GaAlN₂ (space group P3m1, no. 156) was studied in r²SCAN, where its cell volume per atom equals 11 Å³/atom.
Within r²SCAN, Li2Cu2O3 (space group C2/m) is found to have a cell volume per atom of 10 Å³/atom.
B2 ZrRh was studied in PBE, where its cell volume per atom equals 18 Å³/atom. Experiment gives ZrRh (Pm-3m) a volume of 17.24 Å³/atom (diffraction).
Within r²SCAN, HfTi2Al (space group Cmcm) is found to have a cell volume per atom of 18 Å³/atom.
Within r2SCAN+rVV10, NaLu2PS2 (space group R-3m) is found to have a cell volume per atom of 21 Å³/atom.
Within r2SCAN+D4, SbBr₃Cl₆ (space group C2, no. 5) is found to have a cell volume per atom of 38 Å³/atom.
Sc₂NiSi₂ (space group Immm, no. 71) was studied in r²SCAN, where its cell volume per atom equals 16 Å³/atom.
Within r²SCAN, ScNbSe₄ (space group P2/m, no. 10) is found to have a cell volume per atom of 25 Å³/atom.
YFe7Al5 (space group Imm2) was studied in PBE, where its cell volume per atom equals 14 Å³/atom.
Mg2H2O (space group P-3m1) was studied in r2SCAN+rVV10, where its cell volume per atom equals 10 Å³/atom.
Within r2SCAN+rVV10, KTi₂VO₆ (space group P1̄, no. 2) is found to have a cell volume per atom of 13 Å³/atom.
Cu₃CoO₆ (space group R3, no. 146) was studied in r2SCAN+U, where its cell volume per atom equals 9 Å³/atom.
Within PBE, USnP₂ (space group P4/nmm, no. 129) is found to have a cell volume per atom of 22 Å³/atom.
Within HSE06, TlHgO2Cl (space group C2/m) is found to have a cell volume per atom of 20 Å³/atom.
Within PBE, Y2ScIn3 (space group P-3m1) is found to have a cell volume per atom of 25 Å³/atom.
Within r2SCAN+rVV10, Ni₂SBr₂ (space group P6₃/mmc, no. 194) is found to have a cell volume per atom of 19 Å³/atom.
1T-Gd₂CCl₂ was studied in r2SCAN+rVV10, where its cell volume per atom equals 22 Å³/atom. When it is measured, the volume is 23.20 Å³/atom (diffraction).
Within r²SCAN, Cs2FeCrS4 (space group Imm2) is found to have a cell volume per atom of 30 Å³/atom.
La₃Ir₂Pt (space group R3̄c, no. 167) was studied in r²SCAN, where its cell volume per atom equals 26 Å³/atom.
Within r²SCAN, NaBiHf₂O₆ (space group C2/m, no. 12) is found to have a cell volume per atom of 13 Å³/atom.
Within r2SCAN+U+rVV10, Ti₂VO₆ (space group C2/m, no. 12) is found to have a cell volume per atom of 11 Å³/atom.
Within rev-vdW-DF2, Cs₂Mg₂I₅Br (space group I4/mmm, no. 139) is found to have a cell volume per atom of 38 Å³/atom.
Within r2SCAN+U, Cs₄NiO₅ (space group P1̄, no. 2) is found to have a cell volume per atom of 25 Å³/atom.
K₄CoNiP₄ (space group C2/m, no. 12) was studied in r2SCAN+rVV10, where its cell volume per atom equals 24 Å³/atom.